Calculated properties

ZrNiGe [P4/nmm], bismuth incorporated on the germanium sublattice, 1 in 8; r²SCAN; unit cell dimension a 3.897 angstrom; c 6.429 angstrom; mean dopant-site bond length (CN = 9) 2.784 angstrom; relative change in mean atomic volume 3.085 %
Ca2BeN2 [I4/mmm]; r²SCAN; average volume per atom 14.5 Å³/atom
Na2LiRh3S6 [R-3]; GGA-PBEsol (remark: doubtful); mean electronic dielectric constant ε_∞ 12.05; n_∞ (orientational average) 3.471
V2AuS4(100) [Imm2], 7.8 Å film; GGA-PBEsol; N(E) within ~0.2 eV of E_F 0.675 states/eV per atom
PtPS [P213], Cl substituting for S, 1 in 16; GGA-PBEsol; N(E) within ~0.4 eV of E_F 0.441 states/eV per atom
RaCd2P2(101) [I4/mmm], 12.2 Å film; r²SCAN; ionization potential (IP) 4.64 eV
SnGeO3 [P21/c], sheet, 1 layer; HSEsol+SOC; calculated energy band gap 3.34 eV
IrRhAl2(110) [Fm-3m], 6.3 Å film; BEEF-vdW; E_vac − E_F 5.08 eV
Mg2ZnN2 [C2/m]; LDA; electron band mass 0.19 m_0
MgCd4SeTe4 [Cm], (010) surface, 6.8 Å film; LDA; ionization potential (IP) 5.64 eV
PaP2 [P4/nmm]; r²SCAN; N(E) within ~0.4 eV of E_F 0.629 states/eV per atom
Mg2CdN2 [I4/mmm], (110) surface, 6.6 Å film; HSE03 (remark: doubtful: this k-mesh is coarse for a metal); ionization potential (IP) 4.62 eV
YPt2In(010) [P21/m], 10.9 Å film; SOGGA; calculated energy band gap 0.00 eV
BaPt2CuGa4 [R-3m], (10-10) surface, 4.9 Å film; r²SCAN-L (remark: doubtful: it includes the strain energy of another functional's geometry); specific surface energy 0.74 J/m^2
Cu2GeSe2Te [Imm2]; MACE-MPA-0 (machine-learned potential); bulk modulus 51 GPa
NiCo2S4 (nickel cobalt sulfide) [I41/amd], indium incorporated on the nickel sublattice, 1 in 4; SCAN (remark: doubtful: it includes the strain energy of another functional's geometry); energy of substitution 0.06 eV
KNbO3 [Pm], Al substituting for Nb, 1 in 8; GGA-PBEsol; mean dopant-site bond length (CN = 6) 1.959 angstrom; relative change in mean atomic volume -2.346 %
MoO2, (111) film, about 8 Å thick; WC; maximum spin magnetic moment on a single atom 1.429 Bohr magnetons
monoclinic wolframite-type copper(II) tungstate(001), 10.0 Å film; MACE-MPA-0 (machine-learned potential) (remark: not the ground state); specific surface energy 0.59 J/m^2
chalcopyrite zinc tin phosphide [I-42d], tellurium incorporated on the zinc sublattice, 25% Te; LDA; calculated electronic gap between occupied and empty levels 0.000 eV
alpha-germanium monosulfide, free-standing 2D crystal, 1 layer; rev-vdW-DF2 (remark: doubtful: it relaxed to a cell whose proportions differ from the given one's by over 8%); conduction band minimum below the vacuum level 3.53 eV [experimental value: GeS (Pnma): electron affinity = 4.11 eV (photoemission ionisation energy minus band gap)]
Nb3Au [P4/mmm]; MS-PBEl; N(E) within ~0.4 eV of E_F 0.890 states/eV per atom
Y2ZnAl [Amm2], lithium incorporated on the zinc sublattice, 1 in 6; HSE; N(E) within ~0.4 eV of E_F 0.721 states/eV per atom
Ti3W [Cmcm]; HSE12s; N(E) within ~0.2 eV of E_F 1.052 states/eV per atom
Sr4CaZn [P4/mmm]; LDA; average volume per atom 37.7 Å³/atom
Mg2NiBr6 [C2/m], free-standing 2D crystal, 1 layer; HSE03; direction-averaged hole mass m_h (harmonic mean) 0.771 m_0; maximum spin magnetic moment on a single atom 1.643 Bohr magnetons
Mn2Fe [C2/m], (110) surface, 11.7 Å film; SevenNet-0 (machine-learned potential); specific surface energy 2.27 J/m^2
Ti3IrO [Cmcm]; EV93; N(E) within ~0.4 eV of E_F 0.673 states/eV per atom
GaS (gallium(II) sulfide) [C2/m], free-standing 2D crystal, 1 layer; LDA; ionization potential (IP) 6.16 eV [experimental value: GaS (P63/mmc): ionisation energy = 6.5 eV]
AgBiF4 [I41md]; HLE17 (remark: doubtful); direction-averaged hole mass m_h (harmonic mean) 3.572 m_0
La3Ag4Sn2Ge2(110) [C2/m], 6.5 Å film; MACE-MPA-0 (machine-learned potential); specific surface energy 0.88 J/m^2
beta-bismuth tantalate; DD-RSH-CAM; calculated width of the largest electronic gap close to E_F 4.951 eV; calculated electronic gap between occupied and empty levels 4.951 eV [experimental value: band gap = 3.06 eV (powder, UV-vis diffuse reflectance)]